Computed values

Formula; Symmetry; measured; Theory; Remark; Result
ordered Ge0.25Sn0.75O; Amm2; -; r2SCAN+rVV10; -; formation energy per atom -1.34 eV per atom
dimolybdenum nitride; P-31m; Mo2N (I41/amd): formation enthalpy -81.9 kJ/mol (at 298 K, by combustion calorimetry); r2SCAN meta-GGA; -; formation energy per atom -0.32 eV per atom
Nb2Pt; I4/mcm; -; DFT-LDA; doubtful: it includes the strain energy of another functional's geometry; formation energy per atom -0.38 eV per atom
In2AlP2As; I-4m2; -; MN15-L; doubtful; electron band mass 0.14 m0